Calculated properties

We ran PBE on a (11$\bar{2}$0) slab of Zn$_2$SeTe (R3m) (8.3 Å thin film) and found that its calculated min. direct gap is 1.752 eV. In the lab, bulk ZnSe0.5Te0.5 (alloy, F-43m) shows a band gap of 2.3 eV.
We ran HSE06@PBE on a (11$\bar{2}$0) slab of Al$_3$GaN$_4$ (P3m1) (4.7 Å thin film) and found that its calculated min. direct gap is 2.947 eV. When Al0.75Ga0.25N (alloy, wurtzite, P63mc) is measured, the band gap is 5.25 eV (film, 300 K, deep-UV photoluminescence).
When a neutral Sb vacancy in LaSbTe (P4/nmm) (24-atom cell) is calculated with LDA (remark: doubtful), the electronic density of states near the Fermi level (within about 0.4 eV) is 0.293 states/eV per atom.
When Ru$_3$OsP$_8$ (C2/m) is calculated with PBEsol, the calculated band gap is 0.54 eV.
We ran PBE on TiMoGe2 (P-6m2) and found that its θ$_D$ from elastic constants is 407.3 K.
When C substituting for N (next to 3 Al) in Al3V3N8 (R3) (12.5% C) is calculated with PBEsol, the lattice constant a is 9.915 angstrom, the cell length c is 5.763 angstrom, the doped-site bond distance d$_{avg}$, averaged over the 3 nearest neighbours is 1.907 angstrom and the per-atom volume change ΔV/V$_0$ is 2.426 %.
We ran PBEsol on a neutral Li monovacancy in PtMg$_2$Li (Fm$\bar{3}$m) (vs. pure elements, 32 atoms/cell) and found that its formation enthalpy is 0.51 eV.
We ran LDA on a (11$\bar{2}$0) slab of Zn$_2$HgTe$_3$ (P3m1) (8.8 Å thin film) and found that its electron affinity (EA) is 4.10 eV.
We ran PBE on a (010) slab of Al$_2$Ga$_2$P$_3$As (Cm) (3.9 Å thin film) and found that its mean NN distance is 2.322 angstrom, its distance between the top and bottom atomic planes of the slab is 2.756 angstrom and its shortest interatomic distance is 2.304 angstrom.
When a neutral N vacancy (site 2 of 2) in beta-Ge3N4 (P63/m) (28-atom cell, N-rich) is calculated with r²SCAN (remark: doubtful: it includes the strain energy of another functional's geometry), the formation enthalpy is 3.22 eV.
We ran optB88-vdW on a 2D slab of NbSSe (R3m) (2L) and found that its calculated band gap is 0.00 eV.
When Si substituting for Sb in filled skutterudite Fe$_4$LaSb$_{12}$ (doped with 8.33% silicon) is calculated with PBEsol (remark: doubtful), the electronic density of states near the Fermi level (within about 0.4 eV) is 0.526 states/eV per atom and the degree of spin polarisation around E$_F$ is -52.21 %.
When a (10$\bar{1}$0) slab of Ru$_2$Rh (P$\bar{3}$m1) (11.7 Å thin film) is calculated with PBE, the surface energy per unit area is 2.79 J m-2.
When C substituting for N (site 1 of 2) in B$_4$N$_2$AsP (P1) (doped with 25% carbon) is calculated with PBEsol, the electronic density of states near the Fermi level (within about 0.4 eV) is 0.077 states/eV per atom.
When ZrSeS$_2$ (Pm) is calculated with rev-vdW-DF2, the atomic volume is 22.2 Å^3/atom.
When chromium silicon telluride (R$\bar{3}$) is calculated with LDA (VWN), the net spin moment is 0.60 μB per atom. Experiment gives it a saturation moment per atom of 0.572 μB (single crystal, 2 K, SQUID magnetometry).